First-principles data

We ran DFT (r2SCAN) on Co2VGa (Fm-3m) and found that its bulk modulus is 212 GPa.
We ran DFT (r2SCAN) on RuBe (Pm-3m) and found that its bulk modulus is 236 GPa.
We ran DFT (r2SCAN) on ScAsO4 (I41/a) (no spin) and found that its bulk modulus is 177 GPa.
When CaAs (P-62m) is calculated with DFT (r2SCAN), the bulk modulus is 50 GPa.
We ran DFT (r2SCAN) on TlSe-type thallium indium disulfide (I4/mcm) and found that its bulk modulus is 28 GPa.
We ran r²SCAN+rVV10 on CsNa2Au3Bi2 (R-3m) and found that its bulk modulus is 19 GPa.
We ran r²SCAN+rVV10 on CsAgHgTe2 (Pnma) (non-spin-polarized) and found that its bulk modulus is 35 GPa.
We ran DFT (r2SCAN) on silver gallium oxide (Pna21) and found that its bulk modulus is 113 GPa. In the lab, AgGaO2 (delafossite, R-3m) shows a bulk modulus of 172 GPa (powder, high-pressure X-ray diffraction).